{"formula": "monoclinic Gd3Ni2", "sg": "C2/m", "xc": "r²SCAN", "formation enthalpy [eV per atom]": -0.26}
{"formula": "triclinic Ag3Al4Zn4", "sg": "P-1", "xc": "r²SCAN", "imaginary dielectric function ε_2 (interband only) at 0.5 eV": 143, "imaginary dielectric function ε_2 (interband only) at 0.75 eV": 74, "imaginary dielectric function ε_2 (interband only) at 1 eV": 55, "imaginary dielectric function ε_2 (interband only) at 1.25 eV": 43, "imaginary dielectric function ε_2 (interband only) at 1.5 eV": 30, "imaginary dielectric function ε_2 (interband only) at 2 eV": 17}
{"formula": "orthorhombic SnZn2Zr2", "sg": "Cmmm", "xc": "r²SCAN", "small-sphere absorption in water over the 400–700 nm range [μm²/μm³]": 13, "small-sphere absorption in water over the 700–1350 nm range [μm²/μm³]": 4.3}
{"formula": "rhombohedral InPdPtSr", "sg": "R3m", "xc": "r²SCAN", "electronic DOS at the Fermi energy [per eV per atom]": 0.42}
{"formula": "trigonal BaCaIn2Mg2", "sg": "P-3m1", "xc": "r²SCAN", "Ba 5d partial density of states at the Fermi level per eV per Ba atom": 0.69, "Ca 3d partial density of states at the Fermi level per eV per Ca atom": 0.38, "In 5s partial density of states at the Fermi level per eV per In atom": 0.018, "In 5p partial density of states at the Fermi level per eV per In atom": 0.77}
{"formula": "AgTe2O6", "sg": "P-31m", "xc": "r²SCAN", "electronic DOS at the Fermi energy [per eV per atom]": 0.16}
{"formula": "tetragonal F8GdHoLi2", "sg": "I-4", "xc": "r²SCAN", "formation enthalpy [eV per atom]": -4.05}
{"formula": "rhombohedral Ac3Cs4NdS8", "sg": "R-3m", "xc": "r2SCAN+rVV10", "average volume per atom [Å³/atom]": 33.7}
{"formula": "tetragonal As4BaFe8", "sg": "I4/m", "xc": "r²SCAN", "closest Fe–As contact distance [Å]": 2.45, "NN Fe–Fe separation [Å]": 2.45, "closest Ba–As contact distance [Å]": 3.35}
{"formula": "monoclinic GeKNbO5", "sg": "C2/c", "xc": "r2SCAN shifted to the HSE06 gap", "n(589 nm) for E ⊥ bc": 1.95, "refractive index for 589 nm light polarised parallel to the b-axis": 1.98, "refractive index along the c axis at 589 nm": 2.10}
{"formula": "monoclinic ClCuTe2", "sg": "P21/c", "xc": "r2SCAN+rVV10", "elastic tensor component C46 [GPa]": -0.1}
{"formula": "monoclinic Cl8MnSr2Tl", "sg": "P2/m", "xc": "r2SCAN+U+rVV10", "DOS effective mass m_d* of the conduction band [m₀]": 8.2, "effective density of states in the conduction band at room temperature [cm⁻³]": 5.9e+20, "energy difference from the first conduction band to the next with the same spin [eV]": 2.55, "m_h* [m₀]": 1.1, "hole DOS mass m_dh [m₀]": 3.4, "valence band effective density of states N_v at room temperature [cm⁻³]": 1.6e+20}
{"formula": "tetragonal AgLa2Zr", "sg": "P4/mmm", "xc": "r²SCAN", "absolute value of the nuclear quadrupole coupling constant of zirconium [MHz]": 28.8, "highest Zr NQR frequency [MHz]": 8.64, "V_zz(Ag) [×10²¹ V/m²]": -1.91, "electric field gradient asymmetry η at the silver nucleus": 0.00}
{"formula": "monoclinic C5H9NO2PbS", "sg": "P21", "xc": "r2SCAN+rVV10", "energy above the convex hull [meV per atom]": 123, "cohesive energy [eV per atom]": 4.41, "crystallographic density D_x [g cm⁻³]": 3.20, "formation enthalpy with spin-orbit coupling [eV per atom]": -0.385}
{"formula": "ceria (CeO2)", "sg": "Fm-3m", "xc": "r²SCAN", "non-SOC r2SCAN band gap [eV]": 2.20, "lab value": "band gap 3.23 eV (fluorite, diffuse reflectance)"}
{"formula": "triclinic C18H9BBrF2N3", "sg": "P-1", "xc": "r2SCAN+rVV10 shifted to the HSE06 gap", "static index of refraction (electronic only)": 2.08, "electronic dielectric constant": 4.31, "index of refraction at 589 nm": 2.82, "birefringence in the long-wavelength limit": 0.919, "Δn at 589 nm": 2.403, "direct absorption onset at α = 1 μm⁻¹ [eV]": 2.22}